Calculated properties

According to PET-OMat-S (machine-learned potential), GaTi3 in Fm-3m, no. 225 has a volume of 16.5 Å³ per atom. When GaTi3 (P63/mmc) is measured, the volume is 16.54 Å³/atom (diffraction).
At the GGA-PBEsol level, ordered Sc0.5Al0.5N in C2/m, no. 12 shows a lowest optical phonon at the zone centre (negative if imaginary) of 212.8 cm⁻¹, a mean electronic relative permittivity of 8.171 and a long-wavelength refractive index (mean over directions) of 2.858.
According to GGA-PBEsol, MoNbSi6Ta in P2, no. 3 has an energy of formation of -0.59 eV per atom.
At the HSE06 hybrid DFT level, Ge2Au2Te5 in P-3m1 (on the lattice of Ge2V2Te5) shows a theoretical band gap of 0.00 eV.